Computed values

compound & space group & system & experimental value & theory & remark & result \\
\hline
Pb2P2O7 & C2/m & - & - & r²SCAN & - & energy of formation -2.14 eV per atom \\
CsUAuTe3 & Cmcm & - & - & r²SCAN & - & net moment 0.33 μB per atom \\
Pt2Cu3Ga2 & R3m & ε_[0001] = +3%, uniaxial & - & PET-OMat-S (machine-learned potential) & - & volume 14.4 Å³ per atom \\
Pd2Au8InSn & P-1 & (001) plane strained biaxially by -1.5% & - & PBEsol & doubtful & energy relative to the unstrained cell 3.238 meV/atom \\
Ta2Nb2Ni5 & Immm & - & - & PBEsol & - & lowest optical phonon at the zone centre (negative if imaginary) 75.66 cm⁻¹ \\
C18H8N4Te2 & C2/m & - & - & r2SCAN+D3(BJ) & - & shortest distance from N to its first shell of neighbours 1.303 Å; longest distance from N to its first shell of neighbours 1.364 Å \\
GeSi5N8 & F-43m & - & - & PBEsol & - & mean electron mass 0.41 electron masses \\
Sr4In3Al & Pmm2 & - & - & r²SCAN & - & density of states within about 0.2 eV of the Fermi level 0.529 states/eV per atom \\
Ni4AgPdSn8 & C2/m & (001) plane strained biaxially by -3%, remaining dimensions unchanged & - & MACE-MPA-0 (machine-learned potential) & - & energy relative to the unstrained cell 23.21 meV/atom; mean in-plane stress, positive in tension -6.655 GPa \\
V5RhGa2 & P-4m2 & - & - & LDA & - & reflectance at 589 nm 57.64 %; refractive index at 589 nm 3.220; extinction coefficient at 589 nm 3.550; refractive index at 193 nm 1.342; extinction coefficient at 193 nm 2.108 \\
Ag2Al2S3Te & C2 & +1.6% uniaxial deformation along [001], cell otherwise fixed & - & MS-PBEl & doubtful & hole mass (harmonic mean over directions) 1.321 m_e \\
C6H7N3O3 & P2_1/c & (001) plane strained biaxially by -0.8% & unstrained C6H7N3O3 (P21/c): volume = 9.12 Å³/atom (100 K, diffraction) & r2SCAN+D3(BJ) & - & volume 8.8 Å³ per atom \\
SiC2N4 & Pn-3m & (001) plane strained biaxially by +1% & - & HSE06 & - & density 1.231 g/cm³; mean distance to the nearest neighbour 1.267 Å; shortest distance from C to its first shell of neighbours 1.199 Å; longest distance from C to its first shell of neighbours 1.199 Å; strain normal to the (001) plane -2.098 % \\
Hf4C2AsS & P-6m2 & - & - & PET-OMat-S (machine-learned potential) & - & shear modulus (Hill average) 112.5 GPa; Young's modulus (Hill average) 276.0 GPa; elastic constant C11 289.6 GPa; elastic constant C12 87.82 GPa; elastic constant C13 114.9 GPa; elastic constant C33 303.5 GPa \\
β-InSe & P63/mmc & at 1 GPa & - & r2SCAN+D3(BJ) & - & lowest optical phonon at the zone centre (negative if imaginary) 20.79 cm⁻¹ \\
NiIrPt4Al8 & P2/m & - & - & optPBE-vdW & - & energy of formation -0.94 eV per atom \\
beta-KrF2 & P4_2/mnm & pressurized to 1 GPa & - & mTASK & - & hole mass (harmonic mean over directions) 2.264 m_e \\
LaNiO2 & R-3m & - & - & PBEsol & doubtful & density of states within about 0.2 eV of the Fermi level 1.115 states/eV per atom; spin polarisation near the Fermi level -100 % \\
Bi2AsS & R-3m & - & - & HSE06 & doubtful: it includes the strain energy of another functional's geometry & energy of formation 0.00 eV per atom \\
InGa3BP5 & R3m & (11-20) plane strained biaxially by -0.75% & - & r²SCAN & - & energy relative to the unstrained cell 1.384 meV/atom; mean in-plane stress, positive in tension -1.476 GPa \\
TiVO4 & I-4m2 & - & - & PET-OMat-S (machine-learned potential) & - & volume 11.6 Å³ per atom \\
InGaS3 & R3m & - & - & r2SCAN+rVV10 & - & volume 20.6 Å³ per atom \\
MnIrNiAl & Pmmm & - & - & PBEsol & - & orbital moment of the most magnetic element 0.029 μB \\
AgIn5 & P4/mmm & - & - & PBEsol & - & energy of formation 0.00 eV per atom \\